We ran r2SCAN on ScAlSiO5 (Pmma, No. 51) and found that its volume is 11 Å³ per atom.
When KBa3CrTiRu2O12 (Cmme) is calculated with r2SCAN (remark: the magnetic order is undecided), the net magnetic moment is 0.1 μB per atom.
When stoiberite (Cu5V2O10) is calculated with r²SCAN+U, the volume is 12 Å³ per atom. When it is measured, the volume is 11.50 Å³/atom (diffraction).
We ran r2SCAN on SrInRhO4 (Pnma, No. 62) and found that its computed band gap is 1.6 eV.
We ran r²SCAN+U on Cu4Fe2O5 (I-42d, No. 122) and found that its computed band gap is 1.0 eV.
We ran r²SCAN+U on CaZn3Fe8O16 (C2, No. 5) and found that its largest atomic moment is 4.01 μB, its magnetisation is 1.13 T and its lead of parallel spins over the best other order is -79 meV per magnetic atom.
When YCoSi2 (Immm, No. 71) is calculated with r2SCAN, the net magnetic moment is 0.0 μB per atom.
When the LaMnThOsO7(110) surface (Imm2, No. 44) is calculated with r²SCAN+U, the surface energy is 0.9 J/m².
We ran r²SCAN+rVV10 on CuPt3CrS5 (Imm2, No. 44) and found that its net magnetic moment is 0.0 μB per atom.
We ran r2SCAN on ZnAl2SiN4 (Cmc2_1, No. 36) and found that its volume is 10 Å³ per atom.
When CaZrSe3 (P2_1/m, No. 11) is calculated with r2SCAN, the volume is 27 Å³ per atom.
When AuAs2P (I-42d, No. 122) is calculated with r²SCAN+rVV10, the formation energy is 0.1 eV per atom.
We ran r²SCAN+rVV10 on GeIrF8 (P-1, No. 2) and found that its volume is 12 Å³ per atom.
We ran r²SCAN+rVV10 on ZnBe2S3 (C2, No. 5) and found that its net magnetic moment is 0.0 μB per atom.
When IrAsS3 (Pnma) is calculated with r2SCAN, the formation energy is -0.4 eV per atom.
We ran r²SCAN+rVV10 on ScPtGe2As5 (C2/m, No. 12) and found that its net magnetic moment is 0.0 μB per atom.
We ran r2SCAN on Ti3Nb2Sb (P3c1, No. 158) and found that its volume is 18 Å³ per atom.
When FeAlSb (P4/mbm) is calculated with r²SCAN+rVV10, the net magnetic moment is 0.7 μB per atom.
We ran r²SCAN+U on Li6MnO4 (P-42m) and found that its formation energy is -1.9 eV per atom.
We ran r2SCAN on Rb4Ge3Si (P-43n, No. 218) and found that its net magnetic moment is 0.0 μB per atom.
When Al2V2O7 (P-1, No. 2) (spin polarization neglected) is calculated with r2SCAN, the density is 4.38 g/cm³ and the cohesive energy is 6.17 eV/atom.
When Ag2BiGeO5 (P-1) is calculated with r²SCAN+rVV10, the volume is 13 Å³ per atom.
When Sr3CoNbN4 (P-1, No. 2) is calculated with r2SCAN, the density is 4.79 g/cm³, the energy above competing phases is 53 meV/atom, the cohesive energy is 4.97 eV/atom and the states at Fermi level is 0.06 per eV per atom.
When FeCuAsI (P4/nmm, No. 129) is calculated with r²SCAN+rVV10, the formation energy is 0.0 eV per atom.